DFT results

melanothallite (Cu2OCl2)
functional: a test of r²SCAN+rVV10's magnetic order (no splitting calculated)
mean altermagnetic splitting in HSE06: 0.000 eV

FeTh2S5 (space group C2/c)
functional: DFT (r2SCAN)
net magnetic moment: 0.00 μB/atom

Na5In2Te6 (space group Cmc21)
functional: r²SCAN+rVV10
formation energy: -0.86 eV/atom

TiNiSb (space group F-43m)
functional: r²SCAN+rVV10
formation energy: -0.56 eV/atom

titanium vanadium fluoride (TiVF6) (space group R-3)
functional: r²SCAN+U
density: 3.19 g/cm³

Cs2SbBr6 (space group Fm-3m)
functional: r²SCAN+rVV10
volume: 34.8 Å³/atom

Na2CdPb (space group P63/mmc)
functional: hybrid DFT (HSE06)
theoretical band gap: 0.00 eV

NbHTe2 (space group P63/mmc)
functional: r²SCAN+rVV10
density: 6.91 g/cm³
energy above competing phases: 6 meV/atom
cohesive energy: 4.08 eV/atom

Ca3AsCl3 (space group Pm-3m)
functional: DFT (r2SCAN)
formation energy: -2.32 eV/atom

SrIBr (space group Pnma)
functional: optB86b-vdW
density: 4.96 g/cm³
energy above competing phases: -32 meV/atom

lithium molybdenum oxide (Li4Mo5O10) (space group C2/m)
functional: r²SCAN+U
density: 5.43 g/cm³
energy above competing phases: 56 meV/atom

HfTi2NbGe (space group I4/mmm)
functional: DFT (r2SCAN)
volume: 17.8 Å³/atom

Si2O13S3 (space group P6322)
functional: DFT (r2SCAN)
volume: 16.9 Å³/atom

intermetallic Nd2ZnGa (space group P4/mmm)
functional: DFT (r2SCAN)
density: 7.02 g/cm³
energy above competing phases: 39 meV/atom
states at Fermi level: 0.93 per eV per atom

BaMn2N2 (space group P21/c)
functional: DFT (r2SCAN)
volume: 16.9 Å³/atom

intermetallic ZrCoGa5 (space group P4/mmm)
functional: DFT (r2SCAN)
density: 7.48 g/cm³
energy above competing phases: -36 meV/atom
cohesive energy: 3.93 eV/atom
states at Fermi level: 0.32 per eV per atom

SiPN3 (space group Cc)
functional: DFT-LDA
volume: 11.1 Å³/atom

ReO3-type ScF3
functional: DFT (r2SCAN)
net magnetic moment: 0.00 μB/atom

cobalt titanium oxide (Co2TiO4) (space group R3m)
functional: r²SCAN+U+rVV10
density: 5.08 g/cm³
energy above competing phases: 43 meV/atom
experimental value: Co2TiO4 (Fd-3m): density 5.1 g/cm³

BaIn4Sb4 (space group P-3m1)
functional: DFT (PBE)
formation energy: -0.32 eV/atom

Sb2Se2S (space group P21/m)
functional: DFT (r2SCAN)
volume: 28.4 Å³/atom

barium gallium hydride (BaGaH4) (space group C2/m)
functional: hybrid DFT (HSE06)
formation energy: -0.35 eV/atom

lithium magnesium tantalum oxide (Li3MgTaO5) (space group P-1)
functional: DFT (r2SCAN)
volume: 9.3 Å³/atom

actinium protactinium oxide (AcPaO4) (space group C2/m)
functional: DFT (r2SCAN)
theoretical band gap: 3.30 eV

thallium molybdenum bromide (Tl2MoBr4) (space group P4/mmm)
functional: r²SCAN+U
net magnetic moment: 0.00 μB/atom

matlockite-type BaBrF (space group P4/nmm)
functional: DFT (r2SCAN)
formation energy: -3.44 eV/atom

RbWMo2S3 (space group Pm)
functional: r²SCAN+rVV10
bulk modulus: 43 GPa

KZnSb (space group P-6m2)
functional: HSEsol
formation energy: -0.46 eV/atom

zirconium platinum germanide (ZrPtGe) (space group Pnma)
functional: DFT (r2SCAN)
net magnetic moment: 0.00 μB/atom

Li3Pd (space group Fm-3m)
functional: DFT (PBE)
volume: 14.7 Å³/atom
experimental value: volume 14.80 Å³/atom (diffraction)

barium beryllium phosphide (Ba2BeP2) (space group Ibam)
functional: r²SCAN+rVV10
net magnetic moment: 0.00 μB/atom

potassium palladium sulfide (K2Pd3S4) (space group Fmmm)
functional: r²SCAN+rVV10
formation energy: -0.82 eV/atom